First-principles data

MACE-MPA-0 (machine-learned potential) gives trigonal AlGa2PAs2 (P3m1) (+0.5% biaxial strain in the (0001) plane) a volume of 22.7 Å³ per atom.
rSCAN predicts that trigonal MoNbCr2N4 (P3m1) (+1.5% biaxial strain in the (0001) plane) has a volume of 9.4 Å³ per atom.
DFT (PBEsol) gives monoclinic NbHfN2 (Cm) (+1% biaxial strain in the (001) plane) a volume of 11.1 Å³ per atom.
WC predicts that rhombohedral ordered InP0.5As0.5 (R3m) has a volume of 27.3 Å³ per atom.
rigid-ion Morse (force field) predicts that cubic ordered Mg0.5Zn0.5Al2O4 (F-43m) (+0.75% biaxial strain in the (001) plane) has a volume of 9.4 Å³ per atom.
DFT (PBE) gives gamma-TiAl (P4/mmm) (-1% uniaxial strain along [100]) a volume of 16.2 Å³ per atom.
PBE+D3(BJ) gives Ti4S5Se3 (P3m1) (P3m1 order with 30% unlike pairs) a volume of 19.4 Å³ per atom.
vdW-DF2 gives orthorhombic AlFeF5 (Immm) (+0.75% uniaxial strain along [010]) a volume of 12.8 Å³ per atom. Measurements on unstrained AlFeF5 (Immm) find a volume of 11.71 Å³/atom (diffraction).
DFT (PBE) predicts that orthorhombic Sn4FeZrDy (Cmcm) has a volume of 22.9 Å³ per atom.
DFT (PBE) gives delta-Ni2Al3 (P-3m1) (+0.8% uniaxial strain along [0001]) a volume of 14.0 Å³ per atom.
PBEsol+D3(BJ) predicts that Au2Mg (I4/mmm) has a volume of 16.6 Å³ per atom.
vdW-DF predicts that orthorhombic In2ScYN4 (Fmmm) (+3% uniaxial strain along [010]) has a volume of 13.9 Å³ per atom.
PET-MAD-S 1.6 (machine-learned potential) gives GaAl2As3 (Cmcm) (at 6 GPa) (remark: doubtful: it relaxed to a cell whose proportions differ from the given one's by over 8%) a volume of 20.5 Å³ per atom.
DFT-LDA predicts that monoclinic AgAu3Sb (P2/m) has a volume of 19.9 Å³ per atom.
DFT (PBE) gives orthorhombic BiSbO2Te2 (Cmmm) (at 1.5 GPa) a volume of 24.0 Å³ per atom.
DFT (PBEsol) predicts that M'-YTaO4 (P2/c) (-3.6% biaxial strain in the (001) plane) has a volume of 11.5 Å³ per atom. Measurements on unstrained YTaO4 (P2/c) find a volume of 12.21 Å³/atom (diffraction).
DFT (PBEsol) predicts that monoclinic SnSi3CGe3 (Pm) has a volume of 19.7 Å³ per atom.
DFT (PBE) predicts that orthorhombic PtRuS4 (Cmmm) has a volume of 18.5 Å³ per atom.
DFT (PBE) predicts that Ti6GaSn (P-6m2) has a volume of 17.2 Å³ per atom.
RPBE predicts that rhombohedral ordered Mg0.5Cd0.5Se (R3m) has a volume of 30.0 Å³ per atom.
r2SCAN meta-GGA predicts that Na4MoWO8 (F-43m) (+2.4% uniaxial strain along [110]) has a volume of 13.5 Å³ per atom.
r2SCAN meta-GGA gives tetragonal Ag2Y (I4/mmm) a volume of 21.2 Å³ per atom.
r2SCAN meta-GGA gives orthorhombic Ni2Co3Si10 (Immm) a volume of 12.6 Å³ per atom.
rigid-ion Morse (force field) predicts that tetragonal SnTiBa2O6 (P4/mmm) (+2% uniaxial strain along [100]) has a volume of 13.6 Å³ per atom.